[PBE] wurtzite CdS, biaxially strained by +3% in the (0001) plane, cell otherwise fixed: energy relative to the unstrained cell = 17.09 meV/atom, mean in-plane stress, positive in tension = 3.256 GPa
[PBEsol] HfSnO4 (I41/a, #88) (remark: doubtful: it includes the strain energy of another functional's geometry): energy of formation = -2.65 eV per atom
[r²SCAN] CuZnS2 (P3m1), +3% biaxial strain in the (0001) plane, other dimensions held: calculated band gap = 0.00 eV
[vdW-DF2] shandite-type Ni3Sn2S2 (R-3m, #166): density of states within about 0.2 eV of the Fermi level = 0.449 states/eV per atom
[PBEsol] Mn (Im-3m, #229) (remark: not the ground state): density of states within about 0.2 eV of the Fermi level = 1.958 states/eV per atom, mean Fermi velocity = 2.766 10⁵ m/s, spin polarisation near the Fermi level = 48.71 %, shear modulus (Hill average) = 62.64 GPa, Young's modulus (Hill average) = 174.1 GPa, elastic constant C11 = 281.0 GPa [measured: Mn (I-43m): shear modulus = 76.52 GPa (298 K); Mn (α, I-43m): Young's modulus = 198 GPa (polycrystal, 298 K, annealed)]
[LDA] α-GeTe (R3m), +1.5% uniaxial strain along [11-20]: lowest optical phonon at the zone centre (negative if imaginary) = 67.86 cm⁻¹
[PBEsol] NiSi (Pmmn): volume = 11.3 Å³ per atom [measured: NiSi (Pnma): volume = 12.10 Å³/atom (diffraction)]
[bond-order (force field)] ordered Zn0.25Cd0.75Te (P-43m, #215), under uniaxial strain of -3.6% in the [110] direction: volume = 31.8 Å³ per atom
[PBEsol] cubic SrFeO3 (Pm-3m, #221), at the lattice parameters of BaFeO3: mean distance to the nearest neighbour = 2.114 Å, mean distance from the Sr site to its 12 nearest neighbours = 2.761 Å
[r²SCAN] W3C (Pnma, #62), (010) biaxial strain, ε = -0.8%: density of states within about 0.4 eV of the Fermi level = 0.393 states/eV per atom, energy relative to the unstrained cell = 3.292 meV/atom, mean in-plane stress, positive in tension = -4.976 GPa
[r²SCAN] YAlO3 (R32, #155), under uniaxial strain of -1.2% in the [1-100] direction (remark: doubtful): hole mass (harmonic mean over directions) = 1.681 m_e
[HSE06@PBE] ordered Mg0.25Cd0.75S0.75Se0.25 (Pm, #6), at the lattice parameters of MgZn3S3Se: calculated band gap = 2.61 eV